PET-OMAD-S (machine-learned potential) predicts that P2TeO8 (Pnnm) has a volume of 12.8 Å³/atom.
DFT-LDA predicts that wurtzite BeTe (P63mc) (-0.75% uniaxial strain along [11-20]) has a volume of 21.4 Å³/atom.
rigid-ion Morse (force field) predicts that Zn₃CaO₄ (Amm2) ((010)-plane biaxial strain: -1%) has a volume of 13.6 Å³/atom.
DFT (PBE) predicts that SnMgSe₂ (P4/mmm) has a volume of 24.8 Å³/atom.
PET-OMat-S (machine-learned potential) gives ilmenite-type NiMnO₃ (+1.5% [1-100] uniaxial strain) (remark: not the ground state) a volume of 10.0 Å³/atom.
DFT (PBEsol) gives Ag3Au5 (I4/mmm) (+2% biaxial strain in the (110) plane) a volume of 16.9 Å³/atom.
GFN1-xTB (tight binding) predicts that gallium monophosphide (GaP) (P6₃/mmc) has a volume of 18.9 Å³/atom. As measured, GaP (F-43m) has a volume of 20.24 Å³/atom (diffraction).
DFT (PBEsol) predicts that In4Te5O (Cm) has a volume of 33.8 Å³/atom.
MACE-MPA-0+D3(BJ) (machine-learned potential) predicts that Ga₃InTeSe₃ (P3m1) (3 GPa) has a volume of 24.8 Å³/atom.
MEAM (force field) gives AlNi₄Ti (F-43m) ((001)-plane biaxial strain: -1.6%) a volume of 12.1 Å³/atom.
PET-OMat-S (machine-learned potential) gives HfGe₄SiN₈ (C2/m) (-1.5% [001] uniaxial strain) a volume of 10.4 Å³/atom.
MACE-MPA-0 (machine-learned potential) gives CSi₂N₄ (P2₁/m) (+1% [010] uniaxial strain) a volume of 9.2 Å³/atom.